Crystal & Space group & Case & Functional & V/N [Å3/atom] & experiment \\
\hline
beta-SeO2 & Pmc21 & - & HSE06+D3(BJ) & 14.1 & SeO2 (P42/mbc): volume = 14.75 Å³/atom (286 K, diffraction) \\
Nb3Ru & Fm-3m & - & HSE & 16.4 & - \\
3R-MoSSe & R3m & +1.5% biaxial strain in the (0001) plane & PET-OMat-S+D3(BJ) (machine-learned potential) & 18.9 & - \\
SrMgAu2In2 & P-3m1 & - & HSE & 24.4 & - \\
L12 FePd3 & Pm-3m & +1.5% biaxial strain in the (110) plane & OFR2 & 14.3 & - \\
Co4 Ni1 Ta1 & F-43m & - & EAM (force field) & 12.2 & - \\
Rh1 Sc1 Te1 & F-43m & - & GGA-PBEsol & 20.3 & - \\
C4 Mo1 Si1 V2 & P3m1 & -0.5% biaxial strain in the (0001) plane & SCAN+rVV10 & 11.3 & - \\
CuPt-ordered Ga$_{0.5}$Al$_{0.5}$As & R3m & at 2 GPa & GFN1-xTB (tight binding) & 22.1 & - \\
Mg2 Pt3 Sc1 & P4/mmm & - & HSE & 16.3 & - \\
Pb3 S5 Se1 Sn3 & Cm & +1.5% biaxial strain in the (100) plane & r²SCAN & 28.1 & - \\
In3AlP2Sb2 & P3m1 & - & GGA-PBEsol & 28.4 & - \\